Simulation summary

DSH gives K₃NbO₂Se₂ in Fmm2, #42 a theoretical band gap of 5.2 eV. BLYP gives the (001) surface of ScNbSi in P4/nmm, #129 (14.6 Å thick film) a theoretical band gap of 0.0 eV. r2SCAN+SOC gives the (001) surface of BiInS3 in Pnma (19.5 Å film) a theoretical band gap of 1.6 eV. In the lab, BiInS3 (Pnma) shows a band gap of 1.3 eV (film, 500 nm, optical absorption). MS2 predicts that ordered RaI₀.₅Br₃.₅ in P1, #1 has a theoretical band gap of 2.1 eV. GGA-PBEsol predicts that the (100) surface of GaAlBAs₃ in Imm2, #44 (11.3 Å thick film) has a theoretical band gap of 0.0 eV. HISS predicts that beta-SrCN2 in R-3m has a theoretical band gap of 4.9 eV. HSE06 hybrid DFT predicts that ordered Sr₂AlGeAs₀.₅P₀.₅ in Pm, #6 has a theoretical band gap of 0.7 eV. HSE06+D3(BJ) gives a sheet of Au2SbF8 in C2/m (2 layers) a theoretical band gap of 0.0 eV. r2SCAN meta-GGA predicts that the (010) surface of WPt3Ni in C2/c (13.7 Å film) has a theoretical band gap of 0.0 eV. GGA-PBEsol predicts that the (100) surface of YSc2N3 in P21/m (5.6 Å film) (remark: doubtful: the gap is so narrow that the bands may be crossed or inverted) has a theoretical band gap of 0.1 eV. MS0 gives TaMoS₃Te in P2/m, #10 a theoretical band gap of 0.0 eV. HSE06 hybrid DFT gives Sn₂PtSe₆ in P3̄1m, #162 a theoretical band gap of 1.5 eV. HSE06 hybrid DFT predicts that the (100) surface of MgZn₂SSe₂ in I4̄m2, #119 (9.9 Å thick film) has a theoretical band gap of 3.2 eV. HISS predicts that ordered In₀.₈Ga₀.₂As₀.₄Sb₀.₆ in Imm2, #44 has a theoretical band gap of 0.4 eV. HSE06 hybrid DFT gives the (110) surface of Ir₄Rh in I4/m, #87 (12.8 Å thick film) a theoretical band gap of 0.0 eV. HSE06 hybrid DFT predicts that the (110) surface of IrNi5Zn4 in P4/mmm (5.6 Å film) has a theoretical band gap of 0.0 eV.